When a (010)-oriented surface of Ge2SiC3 (space group Cm, no. 8) (4.8 Å film) is calculated with LDA, the theoretical Eg is 0.00 eV. When a (010)-oriented surface of Cd4S3Se (space group Cm, no. 8) (6.4 Å film) is calculated with PBE, the theoretical Eg is 1.90 eV. We ran HSE06 on a sheet of Sn2PtSSe5 (space group Cm) (1 layer) and found that its theoretical Eg is 2.23 eV. We ran PBE0@PBE on a sheet of InS (space group P63/mmc) (1 layer) and found that its theoretical Eg is 3.41 eV. In experiments on bulk InS (Pnnm), the band gap is 1.9 eV (single crystal, 300 K, optical measurements).